Compound; Space group; experimental value; Functional; Cell volume per atom [Å^3/atom]
TiWSn2; P-3m1; -; r²SCAN; 24
TiTaOs8; Pm; -; r²SCAN; 15
MoAu5P4; P4/mmm; -; r2SCAN+rVV10; 17
Zn3CoTaN4; P1; -; r²SCAN; 13
LaTiAg6; Pmm2; -; r²SCAN; 20
InHfTe3; C2/m; -; r2SCAN+rVV10; 33
gamma-Mg2SiO4; -; volume 9.36 Å³/atom (diffraction); HSEsol; 9
Ca7LaCo8N8; I-4m2; -; r²SCAN; 15
RuRhInSb4; P-1; -; r2SCAN+rVV10; 23
NbAsS5; P-1; -; r2SCAN+rVV10; 22
NbO2F; Imma; -; r²SCAN; 15
CuInGe2P4; I-42m; -; r2SCAN+rVV10; 20